Zn3GeO4 (R3m) by MACE-MPA-0 (machine-learned potential) (remark: doubtful: it includes the strain energy of another functional's geometry) → formation energy -1.38 eV/atom
epsilon-FeSi, +1.6% [001] uniaxial strain by DFT-HSE06 (remark: doubtful: the step to a band edge, which was taken from another method's bands, may not hold here) → computed minimum direct band gap 1.424 eV [measured: unstrained FeSi (P213): smallest direct gap 0.08 eV (single crystal, 4.2 K, infrared reflectivity and THz spectroscopy)]
InCe3 (Pm-3m, #221) by DFT-r2SCAN → computed E_g 0.00 eV [measured: InCe3 (Cu3Au type, Pm-3m): band gap 0 eV (a metal, no gap)]
Rb4SeS4 (P-43m), +1.5% shear strain between [110] and [001] by DFT-PBE → strain energy per atom 0.128 meV atom⁻¹, stress in shear 0.076 GPa
CdZn3O4 (Amm2), +1% biaxial strain in the (001) plane by GLLB-SC → computed minimum direct band gap 1.548 eV [measured: CdZn3O4 (alloy, P63mc): band gap 2.46 eV (film, near-band-edge luminescence)]
SbSe3 (P4/mmm, #123) by DFT-PBE → lowest zone-center optical phonon frequency (negative if imaginary) 40.08 cm⁻¹
MnS (P63/mmc, #194), -1.6% [11-20] uniaxial strain by DFT-PBE → length of lattice vector c 5.939 angstrom, volumetric mass density 4.544 g/cm^3, nearest-neighbor distance averaged over all atoms 2.508 angstrom, minimum first-shell distance around S 2.508 angstrom, longest S bond length in the first coordination shell 2.529 angstrom [measured: unstrained MnS (rock salt, Fm-3m): density 4.0546 g/cm³ (298 K, X-ray density)]
CsCl-type HgLa (Pm-3m, #221), -1.5% (001) biaxial strain by CHGNet 0.3.0 (machine-learned potential) → lowest zone-center optical phonon frequency (negative if imaginary) 64.35 cm⁻¹
Li2Mg3As2Te (P4/mmm), on the lattice of Li2Mg3As2Se by r²SCAN+D3(BJ) → density of states within about 0.2 eV of the Fermi energy 0.244 states/eV per atom
B33 AlZr by DFT-r2SCAN → density of states within about 0.2 eV of the Fermi energy 0.596 states/eV per atom, mean Fermi speed 4.541 10⁵ m/s, T_m 1696 K
SnGe2O6 (C222, #21) by PBEsol+D3(BJ) → average electron effective mass 0.50 m_e
ordered ZnS0.5Se0.5 (P-4m2, #115), (110)-plane biaxial strain: +1.5%, cell clamped out of plane by PBE+D3(BJ) → harmonic mean of the directional hole effective masses 0.315 m_e, strain energy per atom 4.207 meV atom⁻¹, average in-plane stress (tensile positive) 2.139 GPa
SnAgKF6 (F-43m, #216) by DFT-PBE → ν (Hill average) 0.394, polycrystalline P-wave velocity 3.576 km/s, aggregate shear-wave velocity V_S 1.498 km/s, Debye temperature from elastic wave velocities 187.5 K
AlGaO3 (R3c, #161), -0.5% [1-100] uniaxial strain by DFT-PBEsol → strain energy per atom 0.241 meV atom⁻¹, longitudinal stress in uniaxial tension (+) or compression (−) -1.715 GPa
B2 RbBr, using the CsBr cell parameters by DFT-HSE06 → computed minimum direct band gap 5.019 eV [measured: unstrained RbBr (Fm-3m): band gap 7.7 eV (single crystal)]
YZn3PAs2 (P-6m2), +0.75% biaxial strain in the (11-20) plane by DFT (LDA) → V/N 24.7 Å3/atom
As2S2Te (I41md, #109) by r²SCAN+D3(BJ) → harmonic mean of the directional hole effective masses 1.162 m_e
ordered In0.5Ga0.5N (P-4m2, #115), +1% (001) biaxial strain by GW (G₀W₀@PBE) → computed E_g 0.89 eV [measured: In0.5Ga0.5N (alloy, wurtzite, P63mc): band gap 1.75 eV (film, 295 K, optical absorption)]
CuSn (R-3m, #166) by LAK → density of states within about 0.2 eV of the Fermi energy 0.334 states/eV per atom, mean Fermi speed 12.78 10⁵ m/s
Al3Cu2Ir (Fmm2, #42) by DFT-PBE → density of states within about 0.2 eV of the Fermi energy 0.329 states/eV per atom
ilmenite NaSbO3, +1.2% (0001) biaxial strain by DFT-PBE → lowest zone-center optical phonon frequency (negative if imaginary) 144.0 cm⁻¹, average electronic part of the relative permittivity 3.364, n_∞ (orientational average) 1.834, birefringence n_∥ − n_⊥ relative to the optic axis -0.257 [measured: unstrained NaSbO3 (R-3): refractive index 1.75 (powder, commercial grade, about 95% pure), size of the birefringence 0.21 (at 589 nm, optically negative, rotary compensator)]
Zn5CdS3Se3 (P3m1, #156) by DFT-PBEsol → average electron effective mass 0.11 m_e
Pb2PNbO6 (Pmm2, #25) by MACE-MPA-0 (machine-learned potential) (remark: without LO-TO splitting) → ω_max(Γ) 1042 cm⁻¹
AlGaInN3 (Cc, #9) by PET-OMAD-S (machine-learned potential) → V/N 12.3 Å3/atom